DFT results

Ga$_4$NbO$_8$ (#12)
functional: r2SCAN meta-GGA
maximum spin polarization of the current over all directions: 0.0 %
maximal altermagnetic spin-splitting energy: 0.00 eV
average AM spin splitting: 0.000 eV

KVMoCl$_6$ (#143)
functional: r²SCAN+U+rVV10
formation energy per atom: -1.60 eV atom⁻¹

Th$_3$Pt$_3$As$_4$ (#44)
functional: r²SCAN+rVV10
formation energy per atom: -1.18 eV atom⁻¹

Na$_2$AgAs (#63)
functional: DFT (PBE)
crystal density: 4.05 g/cm3
formation energy with respect to competing phases: -58 meV per atom
cohesive energy E$_c$: 2.31 eV atom⁻¹

EuNi3Cu2 (P6/mmm)
functional: the free ion's multiplets
theoretical free-ion effective moment per f ion at 300 K: 3.1 Bohr magnetons

YInBr4 (I41/a)
functional: optB86b-vdW
average volume per atom: 34.3 Å^3/atom

LiLaO2 (I41/amd)
functional: r²SCAN+rVV10
formation energy per atom: -2.92 eV atom⁻¹

Fe$_2$VSi (#225), no spin
functional: r2SCAN meta-GGA
formation energy per atom: -0.26 eV atom⁻¹

KAl(SO$_4$)$_2$ (#147)
functional: r2SCAN meta-GGA
magnetization M: 0.00 Bohr magnetons per atom

AuBr (#63), gap: HSE06, wavelength: 589, thickness: 500
functional: r²SCAN+D4 with independent particles and HSE06's gap, at long wavelengths
zero-frequency IPA refractive index n(0): 2.22
Δn(ω→0) in the IPA: 0.480

TiBH (R-3m)
functional: DFT (PBE)
rigidity modulus: 148 GPa
Young's modulus: 356 GPa

Pd$_4$Al (#87)
functional: DFT (PBE)
calculated E$_g$: 0.00 eV

CsSrThF7 (Amm2)
functional: HSE06 hybrid DFT
average volume per atom: 21.4 Å^3/atom

Ba2CuTeO6 (C2/m)
functional: r2SCAN meta-GGA
largest local moment: 0.64 Bohr magnetons
magnetization: 0.00 T
energy by which FM order is favored over the best competing order: -13 meV per magnetic atom

NaEuAsS$_4$ (#40)
functional: r2SCAN meta-GGA
formation energy per atom: -1.13 eV atom⁻¹

K$_2$Se$_3$ (#18)
functional: r2SCAN meta-GGA
ε$_∞$ (r2SCAN): 4.78

CuSO$_4$ (#15)
functional: r2SCAN meta-GGA
crystal density: 3.45 g/cm3
formation energy with respect to competing phases: 6 meV per atom
cohesive energy E$_c$: 4.25 eV atom⁻¹
experiment: CuSO4 (Pnma): cohesive energy = 2385.2 kJ/mol (standard enthalpy of atomisation at 298 K); CuSO4 (chalcocyanite, Pnma): density = 3.89 g/cm³ (calculated from the cell, X-ray cell)

Y$_2$Rh (#140)
functional: r2SCAN meta-GGA
average volume per atom: 24.6 Å^3/atom

CaLa$_2$Se$_4$ (#123)
functional: r²SCAN+rVV10
magnetization M: 0.00 Bohr magnetons per atom

Cs$_3$AgSe$_2$ (#72)
functional: r2SCAN meta-GGA
magnetization M: 0.00 Bohr magnetons per atom

LiAgF$_3$ (#62)
functional: r2SCAN meta-GGA
magnetization M: 0.00 Bohr magnetons per atom

TlCdSbTe$_3$ (#9)
functional: r²SCAN+rVV10
crystal density: 6.97 g/cm3
formation energy with respect to competing phases: 32 meV per atom
cohesive energy E$_c$: 2.63 eV atom⁻¹

InCrSe3 (R3m)
functional: r²SCAN+rVV10
formation energy per atom: -0.71 eV atom⁻¹

ordered Hg$_{0.5}$Zn$_{0.5}$Se$_2$C$_2$N$_2$ (#82)
functional: r2SCAN meta-GGA
average volume per atom: 22.2 Å^3/atom
experiment: volume = 21.32 Å³/atom (293 K, diffraction)